Simulation summary

* ZrPtGe (P-62m): HISS+SOC calculated E_gap 0.00 eV
* SrPdCd (P-6m2): SevenNet-l3i5 (machine-learned potential) ΔH_f -0.53 eV per atom
* Cs2NiF5 (P4/mmm), uniaxial strain ε = -2.4% along [001]: DFT (r2SCAN) net magnetic moment μ 0.00 μB/atom
* NaZrO3 (C2/m): DFT (PBEsol) ΔH_f -2.53 eV per atom
* Y3RuZn2 (P4/mmm): DFT (PBEsol) electronic DOS in a window of about ±0.2 eV centered on the Fermi energy 0.842 states/eV per atom, modulus of rigidity (Hill average) 38.79 GPa, E_VRH 100.3 GPa, c11 134.9 GPa, c12 60.72 GPa, c13 58.32 GPa
* B4P2BiSb (P-4m2): LDA (VWN) (remark: doubtful: the gap is so narrow that the bands may be crossed or inverted) calculated E_gap 0.13 eV
* Si4GeSn3 (P2), uniaxial strain ε = +1.2% along [001]: DFT (PBEsol) (remark: without LO-TO splitting) maximum zone-center phonon frequency (no LO-TO splitting) 413 cm-1
* Rb2SiH6 (Fm-3m), on the lattice of Cs2SiH6: hybrid DFT (HSE06) calculated min. direct gap 3.189 eV
* VGaO2 (R-3m): hybrid DFT (HSE06) (remark: doubtful: the cells may be in different spin or electronic states, so their differences needn't come from the stated change) ΔH_f -1.69 eV per atom
* SbNO (Cc), +1% biaxial strain in the (001) plane: hybrid DFT (HSE06) lowest zone-centre optic mode frequency (negative when imaginary) 123.6 cm-1
* NaLiH2 (P4/mmm): WC (remark: doubtful: it includes the strain energy of another functional's geometry) ΔH_mix relative to LiH (Fm-3m) and NaH (Fm-3m) 65.20 meV/atom
* CuAl2BiSe2 (I-4m2): PET-OMAD-S (machine-learned potential) V/N 24.5 Å^3/atom
* HgSn4SeTe4 (I4mm), on the lattice of PbSn4SeTe4: HISS (remark: doubtful) electronic DOS in a window of about ±0.2 eV centered on the Fermi energy 0.196 states/eV per atom
* Ca2Co3Au (R-3m), +2% equibiaxial strain in (10-10): TM net magnetic moment μ 0.64 μB/atom
* full-Heusler Co2FeAl, -3% biaxial strain parallel to (001), zero out-of-plane strain: HISS lowest zone-centre optic mode frequency (negative when imaginary) 250.3 cm-1
* In4Al3P6Sb (Cm), +3% shear deformation between [001] and [010]: hybrid DFT (HSE06) (remark: without LO-TO splitting) maximum zone-center phonon frequency (no LO-TO splitting) 434 cm-1
* La3TaO7 (Cmcm), in the unit cell of Y3TaO7: DFT (r2SCAN) average nearest-neighbor distance 2.093 Å, mean first-shell distance ⟨R⟩ for the La site 2.376 Å
* AgMgInS3 (Cm): DFT (r2SCAN) (remark: without LO-TO splitting) maximum zone-center phonon frequency (no LO-TO splitting) 368 cm-1
* Li2HfZnIn2 (I4mm): hybrid DFT (HSE06) calculated E_gap 0.00 eV
* AgHg2AlSe3S (Cm): DFT (PBEsol) ΔH_f -0.41 eV per atom
* alpha-Zn2V2O7 (C2/c), +0.75% shear strain between [010] and [100]: optB88-vdW calculated min. direct gap 2.554 eV
* AuBPAs (Pmm2): DFT (PBEsol) bulk modulus K 122 GPa
* ottemannite (tin sesquisulfide), uniaxial strain ε = +1.5% along [010]: hybrid DFT (HSE06) cell length a 9.179 Å, unit-cell edge length b 3.798 Å, lattice parameter c 14.52 Å, crystal density 4.379 g/cm³, average nearest-neighbor distance 2.551 Å, min. S–1NN distance 2.502 Å; vs observed: Sn2S3 (Pnma): a = 8.864, b = 3.747, c = 14.02 Å (diffraction, on the paper's own axes); unstrained Sn2S3 (ottemannite, Pnma): density 4.806 g/cm³ (calculated from X-ray cell)
* vanadium diantimonide (I4/mcm), in the unit cell of FeSb2: HISS (remark: without LO-TO splitting) maximum zone-center phonon frequency (no LO-TO splitting) 208 cm-1
* cadmium metaarsenate (P-31m), in the unit cell of MgAs2O6: DFT (r2SCAN) average nearest-neighbor distance 1.848 Å, mean bond length between the Cd site and its 6 nearest neighbours 2.199 Å
* KInS2 (P3m1): AM05 ΔH_f -0.87 eV per atom
* BaSrIn2O6 (Fm-3m): MACE-MPA-0 (machine-learned potential) ΔH_f -1.88 eV per atom
* In2CN2O2 (P63/mmc): DD-RSH-CAM calculated E_gap 4.17 eV
* In3Bi3S2Se2Te5 (Cm): rVV10 ΔH_f -0.32 eV per atom
* SmGaSe2 (Pm): DFT (PBEsol) ΔH_f -1.28 eV per atom
* ZnGaAlS4 (I-4): hybrid DFT (HSE06) cell length a 5.338 Å, lattice parameter c 10.41 Å, crystal density 3.251 g/cm³, average nearest-neighbor distance 2.281 Å, average distance between S and its 3 nearest neighbours 2.302 Å
* Sn4Ge3PbSi2 (R3m): PET-OMAD-S (machine-learned potential) V/N 28.5 Å^3/atom